Computed values

crystal; symmetry; case; functional; remark; average volume per atom [Å³ per atom]; expt.
Ag2SiSrTe4; I222; -; r²SCAN; -; 31.1; -
C12H10Cl2HgN2O4; P-1; at 2 GPa; rVV10; -; 10.1; C12H10Cl2HgN2O4 (P-1) at ambient pressure: volume = 11.63 Å³/atom (298 K, diffraction)
vacancy-ordered double perovskite Cl6K2Sn; Fm-3m; (001) biaxial strain, ε = +2%; PET-OMat-S (machine-learned potential); -; 30.5; unstrained Cl6K2Sn (Fm-3m): volume = 27.45 Å³/atom (diffraction)
stannite Cu2HgGeS4; I-42m; +1% uniaxial strain along [100]; PET-MAD-S 1.6 (machine-learned potential); -; 19.9; unstrained Cu2HgGeS4 (I-42m): volume = 19.84 Å³/atom (diffraction)
Al2MgSe4; P-42m; P-42m-type ordering; PBEsol; -; 24.8; -
Ag2BiI6In; R3; -; HSE06; -; 42.6; -
CsF5KMoO; Imm2; (010) biaxial strain, ε = -1%; r²SCAN; -; 19.1; -
ReS8W3; P-6m2; (0001) biaxial strain, ε = +1.5%; GFN1-xTB (tight binding); doubtful: it relaxed to a cell whose proportions differ from the given one's by over 8%; 17.6; -
Ge2Ir; Fm-3m; -; LAK; -; 17.7; -
Br2Cl2Cs2F2Sn; Fmmm; -; HSE06; -; 32.8; -
2H delafossite AlCuO2; -; uniaxially strained by +2.4% along [11-20]; PET-OMat-S (machine-learned potential); -; 10.4; unstrained AlCuO2 (P63/mmc): volume = 9.99 Å³/atom (diffraction)
Pu; Fddd; -; r²SCAN; -; 17.3; Pu (P21/m): volume = 20.04 Å³/atom (diffraction)
ordered MnS0.5Se0.5; I41/amd; -; MACE-MPA-0 (machine-learned potential); not the ground state; 18.7; -
CsGeO6Cl; P312; -0.8% uniaxial strain along [11-20]; MACE-MPA-0 (machine-learned potential); -; 16.2; -
Mg2O6SnZr; R3; -; TPSS; -; 11.5; -
FeAsO4; C2; -; PBEsol; -; 18.3; FeAsO4 (P21/c): volume = 12.36 Å³/atom (diffraction)